PBE run on Al₂CuNi in #123 finished: bulk modulus B0 = 137 GPa
PET-MAD-S 1.6+D3(BJ) (machine-learned potential) run on SSb₂Te₂ in #12 finished: bulk modulus B0 = 29 GPa
PET-OMat-S (machine-learned potential) run on Ta4HfNbC6 in Cmmm finished: bulk modulus B0 = 293 GPa
PET-OMat-S (machine-learned potential) run on Cu₅FeNiPt in #38 finished: bulk modulus B0 = 159 GPa
PBEsol run on Ga3AlAs2PSb in Pm finished: bulk modulus B0 = 68 GPa
PET-MAD-S 1.6 (machine-learned potential) run on C₂SSeTi₈ in #21 finished: bulk modulus B0 = 119 GPa
GFN1-xTB (tight binding) run on MoNbSe₈W₂ in #187 finished: bulk modulus B0 = 52 GPa
SevenNet-0+D3(BJ) (machine-learned potential) run on KNaNb₂O₆ in #146 finished: bulk modulus B0 = 70 GPa [experimental value: KNaNb2O6 (alloy, Amm2): bulk modulus = 127.7 GPa (resonant ultrasound spectroscopy)]
PET-OMat-S (machine-learned potential) run on ordered W₀.₅Mo₀.₅N in #194 finished: bulk modulus B0 = 378 GPa
r2SCAN+rVV10 run on AgCuIn₂Se₄ in #82 finished: bulk modulus B0 = 60 GPa
SevenNet-l3i5 (machine-learned potential) run on TaW2CN2 in Cm finished: bulk modulus B0 = 362 GPa
PBE run on AuCuSn2 in P-6m2 finished: bulk modulus B0 = 75 GPa
PBE run on Al₂GaInO₆ in #146 finished: bulk modulus B0 = 191 GPa
PBEsol run on SnSiO4 in C2221 finished: bulk modulus B0 = 10 GPa
PET-OMAD-S (machine-learned potential) run on In₂N₅Sc₂Y in #166 finished: bulk modulus B0 = 178 GPa
PBE run on MgZn3Sn2O8 in R-3m finished: bulk modulus B0 = 147 GPa